Calculated properties

| Crystal | Space group | Theory | Result | measured |
|---|---|---|---|---|
| antiperovskite BInSc3 | - | PW91 | calculated band gap 0.00 eV | - |
| tetragonal gallium(III) phosphate | I-4 | DFT (PBE) | calculated smallest direct gap 4.857 eV | GaPO4 (P3121): band gap = 7.1 eV |